First-principles data

Within r2SCAN+SOC, SrIr2SnSb (P4/nmm, tetragonal) (remark: doubtful: it includes the strain energy of another functional's geometry) is found to have an energy of formation of -0.55 eV per atom.

Within LDA, Mg2Zn3SSe4 (P1, triclinic) is found to have an energy of formation of -0.88 eV per atom.

Y2NiF8 (C2/m, monoclinic) was studied in r2SCAN, where its energy of formation equals -3.84 eV per atom.

As measured, LuPO4 (I41/amd) has a formation enthalpy of -1956 kJ/mol (powder, 298.15 K, oxide-melt solution calorimetry). Within r2SCAN+rVV10, lutetium orthophosphate (P4/nbm, tetragonal) is found to have an energy of formation of -3.23 eV per atom.

Within rev-vdW-DF2, a sheet of Cu2MoCl6 (R-3) (1 layer) is found to have an energy of formation of -0.75 eV per atom.

Within PET-MAD-S 1.6 (machine-learned potential), Ge11C (C2, monoclinic) is found to have an energy of formation of 0.39 eV per atom.

Within PBEsol, Sn3Ge3S2Te4 (Cm, monoclinic) is found to have an energy of formation of -0.21 eV per atom.

Within PET-OMat-S (machine-learned potential), Ga4AlP3Sb2 (Cm) is found to have an energy of formation of -0.29 eV per atom.

In the lab, Sc2O3 (Ia-3) shows a formation enthalpy of -1909 kJ/mol (C-type (bcc), 298.15 K). bixbyite scandium(III) oxide was studied in PBEsol, where its energy of formation equals -3.65 eV per atom.

Ca4Ag2CN (Amm2, orthorhombic) was studied in PET-MAD-S 1.6 (machine-learned potential), where its energy of formation equals -0.25 eV per atom.

Within PBEsol, SrZn11 (I41/amd, tetragonal) is found to have an energy of formation of -0.18 eV per atom.

Within MACE-MPA-0 (machine-learned potential), Nb2Co3Zn2 (R-3m, rhombohedral) is found to have an energy of formation of -0.13 eV per atom.

Within LDA, C14 Laves phase ScRe2 (remark: doubtful: it includes the strain energy of another functional's geometry) is found to have an energy of formation of -0.32 eV per atom.

Within rev-vdW-DF2, a sheet of δ-GaSe (P63mc) (1 layer) is found to have an energy of formation of -0.52 eV per atom.

CuIrS2 (R-3m) was studied in PBEsol, where its energy of formation equals -0.31 eV per atom.

Within vdW-DF2, SrCaCu4O6 (Pmm2) (remark: doubtful: it includes the strain energy of another functional's geometry) is found to have an energy of formation of -1.63 eV per atom.

CaLaSi2 (Cmcm) was studied in BLYP (remark: doubtful: it includes the strain energy of another functional's geometry), where its energy of formation equals -0.57 eV per atom.

Within PBEsol, Cu3NiSe4 (P-43m) is found to have an energy of formation of -0.12 eV per atom.

Within rVV10, Ba2AgO3 (Immm, orthorhombic) (remark: doubtful: it includes the strain energy of another functional's geometry) is found to have an energy of formation of -2.09 eV per atom.

Within HSE06, Nb8Ru (I4/mmm, tetragonal) (remark: doubtful: it includes the strain energy of another functional's geometry) is found to have an energy of formation of -0.16 eV per atom.

HfZr2N (R-3m, rhombohedral) was studied in LDA (remark: doubtful: it includes the strain energy of another functional's geometry), where its energy of formation equals -1.05 eV per atom.

Measurements on Zr3Si2 (P4/mbm) find a formation enthalpy of -92 kcal/mol (tetragonal). Zr3Si2 (P4/mbm, tetragonal) was studied in r2SCAN, where its energy of formation equals -0.93 eV per atom.

Sc3AsTe2 (C2/c, monoclinic) was studied in HSE06 (remark: doubtful: it includes the strain energy of another functional's geometry), where its energy of formation equals -1.41 eV per atom.

Within r2SCAN-L, K4IBrCl2F4 (Amm2, orthorhombic) (remark: doubtful: it includes the strain energy of another functional's geometry) is found to have an energy of formation of -1.95 eV per atom.